Computed values

chalcopyrite SnCdP2 (space group I-42d) by Boltzmann equation in r²SCAN+rVV10 -> share of the lattice thermal conductivity that is tunnelling between modes at 300 K by the Boltzmann equation in r2SCAN 1.00 %, ratio of the best direction's lattice thermal conductivity to the worst's at 300 K by the Boltzmann equation in r2SCAN 1.02, lattice thermal conductivity in its worst direction at 300 K by the Boltzmann equation in r2SCAN 16.73 W/(m K), mean width of the phonons, as a share of their frequency, at 300 K by the Boltzmann equation in r2SCAN 0.50 %, mean lattice thermal conductivity in r2SCAN with dispersion forces at 300 K 16.8 W/(m K); vs observed: thermal conductivity = 14 W/(m K) (chalcopyrite, 300 K)
Sr3As4 (space group Fdd2) by Boltzmann equation in r²SCAN -> share of the lattice thermal conductivity that is tunnelling between modes at 300 K by the Boltzmann equation in r2SCAN 9.11 %, ratio of the best direction's lattice thermal conductivity to the worst's at 300 K by the Boltzmann equation in r2SCAN 1.11, lattice thermal conductivity in its worst direction at 300 K by the Boltzmann equation in r2SCAN 1.56 W/(m K), mean width of the phonons, as a share of their frequency, at 300 K by the Boltzmann equation in r2SCAN 1.78 %, mean lattice thermal conductivity in r2SCAN at 300 K 1.63 W/(m K)
ordered Sn0.5Ge0.5Te (space group Pm) by Boltzmann equation in r²SCAN+rVV10 -> share of the lattice thermal conductivity that is tunnelling between modes at 300 K by the Boltzmann equation in r2SCAN 3.65 %, ratio of the best direction's lattice thermal conductivity to the worst's at 300 K by the Boltzmann equation in r2SCAN 1.41, lattice thermal conductivity in its worst direction at 300 K by the Boltzmann equation in r2SCAN 2.08 W/(m K), mean width of the phonons, as a share of their frequency, at 300 K by the Boltzmann equation in r2SCAN 2.44 %, mean lattice thermal conductivity in r2SCAN with dispersion forces at 300 K 2.44 W/(m K)
CdCu2SiTe2S2 (space group Fmm2) by Boltzmann equation in r²SCAN -> share of the lattice thermal conductivity that is tunnelling between modes at 300 K by the Boltzmann equation in r2SCAN 3.63 %, ratio of the lattice thermal conductivity in r2SCAN at 300 K in the best direction to that in the worst 1.36, lattice thermal conductivity in r2SCAN at 300 K in the worst direction 2.00 W/(m K), mean width of the phonons, as a share of their frequency, in r2SCAN at 300 K 3.5 %, mean lattice thermal conductivity at 300 K by the Boltzmann equation in r2SCAN 2.39 W/(m K)
MoTeSe (space group P-3m1) by Boltzmann equation in r²SCAN+D4 -> share of the lattice thermal conductivity that is tunnelling between modes at 300 K by the Boltzmann equation in r2SCAN 0.00 %, mean lattice thermal conductivity at 300 K by the Boltzmann equation in r2SCAN 21.75 W/(m K), mean width of the phonons, as a share of their frequency, in r2SCAN with dispersion forces at 300 K 0.4 %, lattice thermal conductivity in r2SCAN with dispersion forces at 300 K in the worst direction 1.48 W/(m K), ratio of the best direction's lattice thermal conductivity to the worst's at 300 K by the Boltzmann equation in r2SCAN 21.50
BaZn2P2O8 (space group P2_1/c) by Boltzmann equation in r²SCAN -> share of the lattice thermal conductivity that is tunnelling between modes at 300 K by the Boltzmann equation in r2SCAN 30.20 %, ratio of the best direction's lattice thermal conductivity to the worst's at 300 K by the Boltzmann equation in r2SCAN 1.33, lattice thermal conductivity in its worst direction at 300 K by the Boltzmann equation in r2SCAN 1.01 W/(m K), mean width of the phonons, as a share of their frequency, at 300 K by the Boltzmann equation in r2SCAN 4.56 %, mean lattice thermal conductivity in r2SCAN at 300 K 1.12 W/(m K)
AgCd2AlTe4 (space group I-42m) by Boltzmann equation in r²SCAN -> share of the lattice thermal conductivity that is tunnelling between modes at 300 K by the Boltzmann equation in r2SCAN 3.54 %, ratio of the best direction's lattice thermal conductivity to the worst's at 300 K by the Boltzmann equation in r2SCAN 1.02, lattice thermal conductivity in r2SCAN at 300 K in the worst direction 2.30 W/(m K), mean width of the phonons, as a share of their frequency, at 300 K by the Boltzmann equation in r2SCAN 2.52 %, mean lattice thermal conductivity at 300 K by the Boltzmann equation in r2SCAN 2.32 W/(m K)
SmCsO2 (space group P6_3/mmc) by Boltzmann equation in r²SCAN -> share of the lattice thermal conductivity that is tunnelling between modes at 300 K by the Boltzmann equation in r2SCAN 2.64 %, ratio of the best direction's lattice thermal conductivity to the worst's at 300 K by the Boltzmann equation in r2SCAN 1.71, lattice thermal conductivity in its worst direction at 300 K by the Boltzmann equation in r2SCAN 4.11 W/(m K), mean width of the phonons, as a share of their frequency, at 300 K by the Boltzmann equation in r2SCAN 2.48 %, mean lattice thermal conductivity in r2SCAN at 300 K 6.07 W/(m K)
CaFeO2 (space group P-421m) by Boltzmann equation in r²SCAN -> share of the lattice thermal conductivity that is tunnelling between modes at 300 K by the Boltzmann equation in r2SCAN 7.30 %, mean width of the phonons, as a share of their frequency, at 300 K by the Boltzmann equation in r2SCAN 3.05 %
alumotantite (TaAlO4) by Boltzmann equation in r²SCAN -> share of the lattice thermal conductivity that is tunnelling between modes at 300 K by the Boltzmann equation in r2SCAN 5.53 %, ratio of the best direction's lattice thermal conductivity to the worst's at 300 K by the Boltzmann equation in r2SCAN 2.04, lattice thermal conductivity in r2SCAN at 300 K in the worst direction 6.89 W/(m K), mean width of the phonons, as a share of their frequency, at 300 K by the Boltzmann equation in r2SCAN 1.23 %, mean lattice thermal conductivity at 300 K by the Boltzmann equation in r2SCAN 11.20 W/(m K); vs observed: TaAlO4 (C2/m): thermal conductivity = 3.9 W/(m K) (polycrystal, 94.5% dense, 298 K, laser flash with DSC heat capacity)
CaSiO3 (space group I41/a) by Boltzmann equation in r²SCAN -> share of the lattice thermal conductivity that is tunnelling between modes at 300 K by the Boltzmann equation in r2SCAN 18.44 %, mean width of the phonons, as a share of their frequency, in r2SCAN at 300 K 1.3 %
zinc-blende MgTe by Boltzmann equation in r²SCAN+rVV10 -> share of the lattice thermal conductivity that is tunnelling between modes at 300 K by the Boltzmann equation in r2SCAN 0.73 %, ratio of the best direction's lattice thermal conductivity to the worst's at 300 K by the Boltzmann equation in r2SCAN 1.00, lattice thermal conductivity in its worst direction at 300 K by the Boltzmann equation in r2SCAN 15.24 W/(m K), mean width of the phonons, as a share of their frequency, at 300 K by the Boltzmann equation in r2SCAN 0.83 %, mean lattice thermal conductivity at 300 K by the Boltzmann equation in r2SCAN 15.24 W/(m K)
Ta2Zn3O8 (space group C2/c) by Boltzmann equation in r²SCAN -> share of the lattice thermal conductivity that is tunnelling between modes at 300 K by the Boltzmann equation in r2SCAN 6.97 %, ratio of the best direction's lattice thermal conductivity to the worst's at 300 K by the Boltzmann equation in r2SCAN 1.29, lattice thermal conductivity in its worst direction at 300 K by the Boltzmann equation in r2SCAN 4.99 W/(m K), mean width of the phonons, as a share of their frequency, in r2SCAN at 300 K 2.1 %, mean lattice thermal conductivity at 300 K by the Boltzmann equation in r2SCAN 5.61 W/(m K)
ordered SrSe0.5S0.5 (space group R-3m) by Boltzmann equation in r²SCAN+rVV10 -> share of the lattice thermal conductivity that is tunnelling between modes at 300 K by the Boltzmann equation in r2SCAN 0.90 %, ratio of the best direction's lattice thermal conductivity to the worst's at 300 K by the Boltzmann equation in r2SCAN 1.03, lattice thermal conductivity in its worst direction at 300 K by the Boltzmann equation in r2SCAN 8.29 W/(m K), mean width of the phonons, as a share of their frequency, at 300 K by the Boltzmann equation in r2SCAN 0.92 %, mean lattice thermal conductivity at 300 K by the Boltzmann equation in r2SCAN 8.37 W/(m K)
YHS (space group P-6m2) by Boltzmann equation in r²SCAN -> share of the lattice thermal conductivity that is tunnelling between modes at 300 K by the Boltzmann equation in r2SCAN 0.00 %, ratio of the best direction's lattice thermal conductivity to the worst's at 300 K by the Boltzmann equation in r2SCAN 1.30, lattice thermal conductivity in its worst direction at 300 K by the Boltzmann equation in r2SCAN 23.96 W/(m K), mean width of the phonons, as a share of their frequency, at 300 K by the Boltzmann equation in r2SCAN 0.40 %, mean lattice thermal conductivity in r2SCAN at 300 K 28.7 W/(m K)
Al2CaO4 (space group Fd-3m) by Boltzmann equation in r²SCAN -> share of the lattice thermal conductivity that is tunnelling between modes at 300 K by the Boltzmann equation in r2SCAN 14.00 %, ratio of the best direction's lattice thermal conductivity to the worst's at 300 K by the Boltzmann equation in r2SCAN 1.00, lattice thermal conductivity in its worst direction at 300 K by the Boltzmann equation in r2SCAN 7.70 W/(m K), mean width of the phonons, as a share of their frequency, at 300 K by the Boltzmann equation in r2SCAN 3.70 %, mean lattice thermal conductivity in r2SCAN at 300 K 7.7 W/(m K)
Al2Cu2Te3Se (space group C2) by Boltzmann equation in r²SCAN -> share of the lattice thermal conductivity that is tunnelling between modes at 300 K by the Boltzmann equation in r2SCAN 0.92 %, ratio of the best direction's lattice thermal conductivity to the worst's at 300 K by the Boltzmann equation in r2SCAN 1.15, lattice thermal conductivity in its worst direction at 300 K by the Boltzmann equation in r2SCAN 7.08 W/(m K), mean width of the phonons, as a share of their frequency, at 300 K by the Boltzmann equation in r2SCAN 1.44 %, mean lattice thermal conductivity in r2SCAN at 300 K 7.67 W/(m K)
HfGe2O6 (space group P42/mnm) by Boltzmann equation in r²SCAN -> share of the lattice thermal conductivity that is tunnelling between modes at 300 K by the Boltzmann equation in r2SCAN 5.06 %, ratio of the best direction's lattice thermal conductivity to the worst's at 300 K by the Boltzmann equation in r2SCAN 1.10, lattice thermal conductivity in r2SCAN at 300 K in the worst direction 10.9 W/(m K), mean width of the phonons, as a share of their frequency, at 300 K by the Boltzmann equation in r2SCAN 1.69 %, mean lattice thermal conductivity at 300 K by the Boltzmann equation in r2SCAN 11.29 W/(m K)
HgCaO2 (space group R-3m) by Boltzmann equation in r²SCAN -> share of the lattice thermal conductivity that is tunnelling between modes at 300 K by the Boltzmann equation in r2SCAN 0.99 %, ratio of the lattice thermal conductivity in r2SCAN at 300 K in the best direction to that in the worst 1.49, lattice thermal conductivity in r2SCAN at 300 K in the worst direction 14.49 W/(m K), mean width of the phonons, as a share of their frequency, in r2SCAN at 300 K 2.2 %, mean lattice thermal conductivity at 300 K by the Boltzmann equation in r2SCAN 16.84 W/(m K)
SnBeAg2Te4 (space group I-42m) by Boltzmann equation in r²SCAN+rVV10 -> share of the lattice thermal conductivity that is tunnelling between modes at 300 K by the Boltzmann equation in r2SCAN 4.18 %, mean width of the phonons, as a share of their frequency, in r2SCAN with dispersion forces at 300 K 2.8 %
BeHgS2 (space group I-42d) by Boltzmann equation in r²SCAN -> share of the lattice thermal conductivity that is tunnelling between modes at 300 K by the Boltzmann equation in r2SCAN 9.60 %, ratio of the best direction's lattice thermal conductivity to the worst's at 300 K by the Boltzmann equation in r2SCAN 1.17, lattice thermal conductivity in its worst direction at 300 K by the Boltzmann equation in r2SCAN 1.82 W/(m K), mean width of the phonons, as a share of their frequency, at 300 K by the Boltzmann equation in r2SCAN 3.03 %, mean lattice thermal conductivity at 300 K by the Boltzmann equation in r2SCAN 2.03 W/(m K)
ScYO3 (space group Pnma) by Boltzmann equation in r²SCAN -> share of the lattice thermal conductivity that is tunnelling between modes at 300 K by the Boltzmann equation in r2SCAN 16.76 %, ratio of the best direction's lattice thermal conductivity to the worst's at 300 K by the Boltzmann equation in r2SCAN 1.08, lattice thermal conductivity in its worst direction at 300 K by the Boltzmann equation in r2SCAN 3.33 W/(m K), mean width of the phonons, as a share of their frequency, at 300 K by the Boltzmann equation in r2SCAN 3.37 %, mean lattice thermal conductivity in r2SCAN at 300 K 3.48 W/(m K); vs observed: ScYO3 (cubic sesquioxide, Ia-3): thermal conductivity = 4.1 W/(m K) (single crystal, undoped)
wurtzite-derived ZnSiN2 by Boltzmann equation in r²SCAN -> share of the lattice thermal conductivity that is tunnelling between modes at 300 K by the Boltzmann equation in r2SCAN 0.41 %, ratio of the best direction's lattice thermal conductivity to the worst's at 300 K by the Boltzmann equation in r2SCAN 1.25, lattice thermal conductivity in its worst direction at 300 K by the Boltzmann equation in r2SCAN 49.51 W/(m K), mean width of the phonons, as a share of their frequency, at 300 K by the Boltzmann equation in r2SCAN 0.76 %, mean lattice thermal conductivity at 300 K by the Boltzmann equation in r2SCAN 54.62 W/(m K)
Sn2O3 (space group R-3) by Boltzmann equation in r²SCAN+rVV10 -> share of the lattice thermal conductivity that is tunnelling between modes at 300 K by the Boltzmann equation in r2SCAN 1.02 %, mean width of the phonons, as a share of their frequency, at 300 K by the Boltzmann equation in r2SCAN 1.07 %, mean lattice thermal conductivity in r2SCAN with dispersion forces at 300 K 19.5 W/(m K)